First-principles data

According to rev-vdW-DF2, orthorhombic ordered SnS₀.₅Se₀.₅ (Amm2) has a cell volume per atom of 25 Å³ per atom.
According to SevenNet-l3i5 (machine-learned potential), tetragonal Mg₇La (P4/mmm) ((001)-plane biaxial strain: +2%) has a cell volume per atom of 26 Å³ per atom.
At the PET-OMat-S (machine-learned potential) level, tetragonal CdPbS₂ (P4/mmm) shows a cell volume per atom of 24 Å³ per atom.
According to PET-MAD-S 1.6 (machine-learned potential), orthorhombic TaNb₂P₃ (Immm) has a cell volume per atom of 17 Å³ per atom.
At the MACE-MPA-0+D3(BJ) (machine-learned potential) level, orthorhombic ordered Sc₀.₅Al₀.₅N (Pna2₁) shows a cell volume per atom of 12 Å³ per atom.
At the revPBE+D3(BJ) level, orthorhombic ordered Mg₀.₅Zn₀.₅O (Pmn2₁) shows a cell volume per atom of 12 Å³ per atom.
According to EAM (force field), monoclinic Pd₄Au₃Ag (C2/m) has a cell volume per atom of 16 Å³ per atom.
According to PBE+D3(BJ), trigonal TaWS₂Se₂ (P3m1) ((0001)-plane biaxial strain: +0.5%) has a cell volume per atom of 19 Å³ per atom.
At the DFT (PBE) level, α-Na₂MgPb shows a cell volume per atom of 29 Å³ per atom. In experiments on it, the volume is 28.75 Å³/atom (293 K, diffraction).
According to DFT-LDA, monoclinic WMoS₂Se₂ (Cm) ((100)-plane biaxial strain: -1%) has a cell volume per atom of 18 Å³ per atom.
At the DFT (r2SCAN) level, layered LiCrO2 (R-3m) (remark: not the ground state) shows a cell volume per atom of 9 Å³ per atom. Experimentally, it has a volume of 8.76 Å³/atom (diffraction).
According to DFT (PBEsol), hexagonal MoRu (P6̄m2) has a cell volume per atom of 14 Å³ per atom.